Calculated properties

According to EAM (force field), tetragonal Ti-Al-Co compound TiAlCo2 [P4/mmm, No. 123] has a volume per atom of 14 Å^3/atom.
According to optB86b-vdW, monoclinic Zr-Co-Fe-Ni compound Zr2Co2FeNi [C2/m, No. 12] (remark: doubtful: it includes the strain energy of another functional's geometry) has an enthalpy of formation of -0.3 eV per atom.
According to r2SCAN+rVV10, rhombohedral nickel sulfide NiS [R-3m, No. 166] (remark: without LO-TO splitting) has a highest-frequency Γ mode without LO–TO splitting of 343 cm-1. As measured, NiS (R3m) has a highest zone-centre phonon of 370 cm⁻¹ (Raman).
At the r2SCAN+rVV10 level, triclinic PdPt2TeS4Se [P1, No. 1] (remark: doubtful: it includes the strain energy of another functional's geometry) shows an enthalpy of formation of -0.4 eV per atom.
According to DFT-r2SCAN, tetragonal ordered Hf0.5Zr1.5Pd [P4mm, No. 99] has a ρλ along the c-axis of 15.15 10⁻¹⁶ Ω m².
At the DFT-PBEsol level, hexagonal Hg3S2Te [P6_3mc, No. 186] shows a bulk elastic modulus of 51 GPa.
At the r2SCAN+rVV10 level, CoCu2Sn2 [P3m1] (at 16 GPa) shows a density of states within about 0.2 eV of the Fermi energy of 0.352 states/eV per atom.
At the DFT (LDA) level, rhombohedral PtN2O2 [R-3m, No. 166] (at a pressure of 3 GPa) shows a volume per atom of 11 Å^3/atom.
At the DFT-PBEsol level, hexagonal silver copper aluminum oxide AgCuAl2O4 [P-6m2, No. 187] (under biaxial strain of -1.2% in the (0001) plane) (remark: without LO-TO splitting) shows a highest-frequency Γ mode without LO–TO splitting of 824 cm-1.
At the r2SCAN+D4 level, orthorhombic AgNCO [Cmcm, No. 63] (under biaxial strain of -0.8% in the (010) plane) shows a calculated Eg^dir of 2.639 eV.
At the DFT-PBEsol level, AgLiCu2Br4 [I222] (on the lattice of KLiCu2Br4) (remark: without LO-TO splitting) shows a highest-frequency Γ mode without LO–TO splitting of 271 cm-1.
At the DFT (LDA) level, tetragonal AgInGa4S4Se4 [P-42m, No. 111] ([110]–[001] shear strain: +2.25%) shows an E(ε) − E(0) of 0.772 meV/atom and a τ of 0.485 GPa.
At the DFT-PBEsol level, AgGa3P2Se2 [P-4m2] shows an enthalpy of formation of -0.4 eV per atom.
At the PBEsol+D3 level, hexagonal barium strontium bromide Ba2SrBr6 [P-62m, No. 189] shows a hole effective mass (harmonic mean over directions) of 1.027 m₀.
According to r2SCAN+SOC, hexagonal yttrium copper zirconium sulfide Y3CuZrS7 [P6_3mc, No. 186] (remark: doubtful: it includes the strain energy of another functional's geometry) has an enthalpy of formation of -2.0 eV per atom.
According to BLYP, orthorhombic Ca4OS3 [Pmn2_1, No. 31] ([100]–[010] shear strain: +1.2%) has an E(ε) − E(0) of 0.053 meV/atom and a τ of 0.054 GPa.